Relaxed structures from a DFT study of Si on O's site in Cu2O (Pn-3m)

They can include metastable forms and reference structures, such as a clean host or a free molecule. Learned potentials proposed many of the starting structures, and made any amorphous part.

A periodic cell (Cu36O17Si), relaxed in r2SCAN:
54
Lattice="0 -4.2466 -8.4931 -8.4931 0 4.2466 -4.2466 8.4931 0" pbc="T T T"
O -3.227 1.335 -7.517
Cu -4.24 -2.092 -6.465
Cu -2.398 0.2 -6.337
Cu -4.228 2.341 -6.318
Cu -6.335 4.325 -6.251
O -5.316 -0.984 -5.454
O -9.333 3.288 -5.278
O -1.53 -0.82 -5.091
O -5.261 3.324 -5.135
Cu -3.766 4.595 -4.889
Cu -6.493 -2.208 -4.626
Cu -8.432 0.003 -4.355
Cu -4.335 0.047 -4.293
Cu -10.504 2.29 -4.266
Cu -6.235 2.133 -4.161
Cu -2.083 1.948 -4.084
Cu -8.337 4.269 -4.07
Cu -2.387 -1.984 -3.972
O -7.25 0.903 -3.27
O -3.284 0.968 -3.086
O -7.504 5.37 -2.852
Si -7.314 -3.086 -2.734
Cu -6.885 -0.763 -2.293
Cu -9.258 5.98 -2.253
Cu -8.245 1.835 -2.065
Cu -4.23 6.43 -2.094
Cu -9.034 -1.966 -1.958
Cu -2.099 0.024 -2.02
Cu -4.239 2.086 -2.015
Cu -10.335 3.751 -1.961
Cu -6.361 4.284 -1.937
O -5.355 -1.005 -1.099
O -5.233 3.2 -0.978
O -5.164 7.566 -0.97
O -9.238 2.727 -0.82
Cu -4.184 -0.023 -0.087
Cu -8.571 -0.03 0.014
Cu -6.3 2.102 0.041
Cu -2.099 2.122 0.003
Cu -4.209 4.389 -0.018
Cu -6.261 6.488 0.02
Cu -8.377 4.088 0.065
Cu -10.555 6.516 0.173
O -7.432 5.406 0.929
O -7.382 0.986 1.016
O -3.147 1.029 1.064
O -11.689 5.354 1.088
Cu -6.367 4.354 2.002
Cu -6.195 0.013 2.071
Cu -8.465 2.113 2.063
Cu -10.635 4.26 2.099
Cu -8.412 6.451 2.065
O -9.564 3.185 3.135
Cu -8.058 0.27 3.827
